DFT results

In the lab, Fe2GeO4 (Fd-3m) shows an ordered moment of 3 μB (for Fe, give or take 0.1, in a non-coplanar order with six propagation vectors, by neutron diffraction, on a single crystal). According to DFT (LDA), brunogeierite (Fe2GeO4) has a density of states within about 0.4 eV of the Fermi level of 0.467 states/eV per atom, a spin polarisation near the Fermi level of -89.81 % and a largest spin moment on one atom of 3.514 μB. According to DFT-r2SCAN, Ag2CuAl9 (No. 123) (remark: doubtful) has a density of states within about 0.4 eV of the Fermi level of 0.366 states/eV per atom. According to DFT-r2SCAN, RbKAg8Te3Se3 (Pmm2) has a density of states within about 0.4 eV of the Fermi level of 0.346 states/eV per atom. At the DFT-PBEsol level, a substitutional arsenic impurity at the germanium site in ordered Sn0.5Ge0.5 (No. 119) (6.25% As-doped, under +1.5% (001) epitaxial strain) shows a density of states within about 0.4 eV of the Fermi level of 0.136 states/eV per atom. According to DFT-r2SCAN, a substitutional tin impurity at the aluminum site (site 2 of 3) in TiNbAl6 (No. 65) (Sn doping level: 2.78%) has a density of states within about 0.4 eV of the Fermi level of 0.290 states/eV per atom. At the DFT (LDA) level, a substitutional silicon impurity at the iridium site in rutile IrO2 (1 out of 8) shows a density of states within about 0.4 eV of the Fermi level of 0.422 states/eV per atom. According to DFT-r2SCAN, Co3NiH4 (Pm-3m) has a density of states within about 0.4 eV of the Fermi level of 0.533 states/eV per atom, a spin polarisation near the Fermi level of -62.84 % and a largest spin moment on one atom of 1.438 μB. At the DFT (LDA) level, a neutral aluminum antisite on the antimony site in InAlNSb (No. 160) (simulation box of 28 atoms) (remark: doubtful) shows a density of states within about 0.4 eV of the Fermi level of 0.214 states/eV per atom. According to DFT-PBEsol, Pb substituting for Ga in InGaPSb (P3m1) (under +2% of biaxial strain in the (0001) plane (on the ordered crystal's own axes), 1 in 9) has a density of states within about 0.4 eV of the Fermi level of 0.197 states/eV per atom. According to DFT (LDA), ZrMo2 (No. 141) (at a (001) biaxial strain of -0.8%) has a density of states within about 0.4 eV of the Fermi level of 0.634 states/eV per atom. At the WC level, Ta3MoO6 (No. 146) shows a density of states within about 0.4 eV of the Fermi level of 0.543 states/eV per atom. At the DFT-PBE level, the neutral phosphorus self-interstitial in SnP3 (No. 166) (simulation box of 32 atoms) shows a density of states within about 0.4 eV of the Fermi level of 0.256 states/eV per atom.